Simulation summary

Mg9Si5 [#176], Zr atom occupying a Mg lattice site (11-fold site), 1 out of 18 by r2SCAN -> DOS within ~0.4 eV of EF 0.237 states/eV per atom
Zr4PN2 [#63], neutral B interstitial, 28-site supercell by r2SCAN -> DOS within ~0.4 eV of EF 0.407 states/eV per atom
Ta2W4Mo [Cm], (010) surface, 6.7 Å film by HSE06 (remark: doubtful: it includes the strain energy of another functional's geometry) -> specific surface energy 3.58 J/m²
Cu3N [Pm-3m], Cr substituting for Cu, 4.17% Cr by HSE06 (remark: doubtful: differences from other cells or methods may come from unequal k-meshes, smearings or other settings) -> maximum local spin moment 3.475 Bohr magnetons
monoclinic WP2 by PET-OMat-S (machine-learned potential) -> ΔHf -0.37 eV per atom
ordered Rb0.5Li0.5Br [#129] by PBEsol -> lowest q = 0 optical phonon frequency ν_opt (minus sign if imaginary) 29.16 cm-1
Li3LaBi2 [#12] by PBEsol -> average volume per atom 23.7 Å³ per atom; vs expt.: Li3LaBi2 (P-3m1): volume = 24.06 Å³/atom (200 K, diffraction)
Sc4Zn (101) surface [#139], thickness t = 6.4 Å by HSE06 -> electron work function 2.83 eV
Ba4In2O [#11], C atom occupying an O lattice site, 1 out of 4 by vdW-DF2 -> DOS within ~0.4 eV of EF 0.795 states/eV per atom
Y2ScInN4 [#12], neutral Y monovacancy (site 1 of 2), 32-site supercell by HSE06 -> calculated maximum bandgap in the neighbourhood of the Fermi energy 1.709 eV, calculated gap between the highest occupied and lowest unoccupied levels 0.000 eV, total spin magnetic moment of the cell 3 Bohr magnetons, maximum local spin moment 0.448 Bohr magnetons
O1-NiO2 [P-3m1], Co substituting for Ni, 1 in 18 by rVV10 -> total spin magnetic moment of the cell 1 Bohr magnetons, maximum local spin moment 0.654 Bohr magnetons
LiAgAl2Se4 [#121] by r2SCAN -> lattice constant a 5.541 Å, length of lattice vector c 12.36 Å